Ba3WO6 [R-3], +0.8% biaxial strain in the (0001) plane
functional: r²SCAN
strain energy Es: 0.698 meV atom⁻¹
⟨σ∥⟩ (tension positive): 0.880 GPa

LaSc2S4I [P4/mmm], -1% uniaxial strain along [100]
functional: GGA-PBEsol
strain energy Es: 0.474 meV atom⁻¹
uniaxial stress (tension positive): -0.480 GPa

CaMg4Y [P-6m2], -1.6% biaxial strain in the (0001) plane
functional: GGA-PBEsol
volume per atom: 25.7 Å^3/atom

HfZr2N3 [P-3m1]
functional: PBE+rVV10L
volume per atom: 11.9 Å^3/atom

AuIn8Sb [C222]
functional: rSCAN
remark: doubtful: it includes the strain energy of another functional's geometry
formation energy per atom: -0.08 eV/atom

SrZn2Ag [P4/mmm]
functional: PET-OMat-S (machine-learned potential)
volume per atom: 22.6 Å^3/atom

InTe [Fm-3m], -3.6% biaxial strain in the (001) plane
functional: r²SCAN
wavenumber of the lowest-lying optical phonon at the Brillouin zone centre (negative if imaginary): -30.15 cm⁻¹

β-Mg3As2 [P-3m1]
functional: GGA-PBE
volume per atom: 22.0 Å^3/atom
experiment: Mg3As2 (Pn-3m): volume = 22.70 Å³/atom (diffraction)

RbBe2BO3F2 [R32]
functional: GW (G0W0@PBE)
calculated smallest valence-to-conduction band gap at the same k-point: 8.841 eV
experiment: optical gap = 8.18 eV (UV absorption edge)

HgAsSe3 [C2/m]
functional: PBE+D3(BJ)
average As-site bond length (3 nearest neighbors): 2.336 Å

ordered InSb0.5As0.5 [Pmm2]
functional: GGA-PBE
D_calc: 5.367 g/cm³
⟨dNN⟩: 2.757 Å
length of lattice vector a: 4.541 Å
b-axis lattice constant: 4.541 Å
lattice parameter c: 19.19 Å
average Sb-site bond length (4 nearest neighbors): 2.841 Å

CaH12O6Br2 [P321], +1% uniaxial strain along [0001]
functional: LAK
volume per atom: 10.6 Å^3/atom
experiment: unstrained CaH12O6Br2 (P321): volume = 11.04 Å³/atom (diffraction)

ordered Sc0.5In0.5N [P4/mmm]
functional: PW91
elastic stiffness c33: 279.7 GPa
elastic stiffness c44: 127.8 GPa

TiGeO4 [Cmmm], at 5 GPa
functional: GGA-PBEsol
remark: doubtful
mean high-frequency relative permittivity: 5.910

Au7Pd3Sn2Bi3 [P3m1]
functional: r²SCAN
calculated band gap: 0.00 eV

ZrHfSiN [R3m]
functional: RPBE
remark: doubtful: it includes the strain energy of another functional's geometry
formation energy per atom: -1.01 eV/atom

Ga3Al3As5Sb [P3m1], +2% biaxial strain in the (0001) plane, other dimensions held
functional: GGA-PBEsol
remark: without LO-TO splitting
highest Γ-point phonon frequency: 358 cm⁻¹

W2MoTaN4 [P3m1], -2.4% uniaxial strain along [1-100]
functional: SevenNet-l3i5 (machine-learned potential)
volume per atom: 10.4 Å^3/atom

PdPtSn2 [Pmn21], +4.5% shear strain between [010] and [100]
functional: revPBE
density of states within about 0.2 eV of the Fermi energy: 0.285 states/eV per atom
strain energy Es: 8.944 meV atom⁻¹
shearing stress (τ): 3.025 GPa

rhombohedral BiI3
functional: PET-OMat-S+D3(BJ) (machine-learned potential)
volume per atom: 42.1 Å^3/atom
experiment: volume = 42.23 Å³/atom (diffraction)

ZrSi7C8 [P3m1]
functional: MACE-MPA-0 (machine-learned potential)
remark: without LO-TO splitting
highest Γ-point phonon frequency: 857 cm⁻¹

ordered TiNiGe0.25Si0.75 [Pm], +6.75% shear strain between [010] and [001]
functional: MACE-MPA-0 (machine-learned potential)
strain energy Es: 19.32 meV atom⁻¹
shearing stress (τ): 6.773 GPa

Ca2SnZrO6 [Fm-3m], at 15 GPa
functional: PET-MAD-S 1.6+D3(BJ) (machine-learned potential)
volume per atom: 12.4 Å^3/atom

Cd8S2Se3Te3 [Pmm2]
functional: SevenNet-l3i5 (machine-learned potential)
formation energy per atom: -0.42 eV/atom

CaCdCl4, sheet, -1.5% uniaxial strain in its plane, at right angles to a shortest lattice vector
functional: PET-OMat-S (machine-learned potential)
strain energy Es: 0.707 meV atom⁻¹
uniaxial stress (tension positive): -0.326 N/m

Na11Li3Mn2O9 [P3]
functional: PBE+U
calculated E_CBM − E_VBM over the mesh k-points only (may exceed the true Eg, taken as 0 if below 0.1 eV): 0.90 eV

HfTa2Nb2C5 [Imm2], +3% biaxial strain in the (001) plane
functional: r²SCAN
density of states within about 0.2 eV of the Fermi energy: 0.296 states/eV per atom

monoclinic Gd2O3 [C2/m], -1.2% biaxial strain in the (001) plane
functional: r²SCAN
net spin moment: 2.80 μB/atom

WMoO6 [P4cc], +1% biaxial strain in the (001) plane, other dimensions held
functional: GGA-PBEsol
strain energy Es: 0.523 meV atom⁻¹
⟨σ∥⟩ (tension positive): 1.369 GPa

Pd3Sn2Sb2 [Cm]
functional: PET-OMat-S (machine-learned potential)
compression modulus: 85 GPa

ordered Mg0.5Zn0.5O [P3m1], +1% biaxial strain in the (10-10) plane
functional: GGA-PBE
remark: doubtful
hole effective mass (harmonic mean over directions): 0.762 m_e

cubic CsPbBr3 [Pm-3m], +4.5% shear strain between [110] and [001]
functional: GW (G0W0@PBE)
calculated band gap: 2.47 eV